DFT results

formula  space group  system  expt.  functional  remark  result
CuAl4  I4/mmm  -  -  DFT (LDA)  doubtful  average DOS within approximately ±0.4 eV of the Fermi level 0.319 states/eV per atom
In  R-3m  (10-11) surface, 8.6 Å film  In (I4/mmm): mean surface energy = 0.63 J/m² (generally measured just below the melting point)  RPBE  doubtful: it includes the strain energy of another functional's geometry  surface formation energy 0.19 J/m²
GeSSe  P3m1, trigonal  2D form, 1 ML  -  r²SCAN+D3(BJ)  doubtful  E_vac − E_CBM 5.90 eV
WRh3  P63/mmc  -  volume = 14.00 Å³/atom (diffraction)  DFT-PBEsol  -  volume per atom 13.9 Å³/atom
scheelite-type SrMoO4  I41/a, tetragonal  -  -  DFT-PBE  -  theoretical largest Eg near the Fermi energy 3.716 eV; theoretical ε(lowest unoccupied) − ε(highest occupied) 3.716 eV
Sb2Te3  R-3m, rhombohedral  2D form, number of layers: 3  -  DFT (LDA)  -  VBM depth below vacuum 4.87 eV
InGa3As2Sb2  P3m1, trigonal  neutral Ga monovacancy (VGa) (site 2 of 3), (0001)-oriented, in-plane biaxial strain of +1.6%, supercell size 32 atoms  -  DFT-PBE  -  maximum local spin moment 0.062 μ_B
BaZrTe6  Amm2  sheet, 1 layer  -  vdW-DF-C09  doubtful  work function 4.61 eV
Li2RhPtGa4(10-10) slab  R-3m, rhombohedral  5.0 Å thick layer  -  PET-MAD-S 1.6 (machine-learned potential)  -  surface formation energy 1.08 J/m²
InAlBi2  P-4m2  -  -  DFT-PBEsol  -  cell length a 4.609 angstrom; lattice constant c 6.571 angstrom
Cs4Sn3PbBr12  Im-3m, cubic  -  -  PET-OMat-S+D3(BJ) (machine-learned potential)  -  bulk modulus B 21 GPa
r-BN  R3m, rhombohedral  2D form, 1 ML  -  DFT (LDA)  -  direction-averaged hole mass mh (harmonic mean) 0.615 m0
TaW3S8  P-6m2, hexagonal  -  -  GFN1-xTB (tight binding)  -  elastic constant C33 85.85 GPa; elastic constant C44 7.43 GPa
Li2Mg2BiAs  Pmm2, orthorhombic  neutral Mg monovacancy (VMg) (3-fold site), 36-atom host supercell  -  DFT-PBEsol  -  average DOS within approximately ±0.4 eV of the Fermi level 0.179 states/eV per atom
rock-salt AlAs(001) slab  Fm-3m, cubic  15.9 Å thick layer  -  DFT-r2SCAN  -  work function 4.82 eV
InSe  Pnnm, orthorhombic  -  InSe (phase not stated): band gap = 1.3 eV (298 K, direct, bulk)  DFT-PBE  -  theoretical bandgap energy 0.38 eV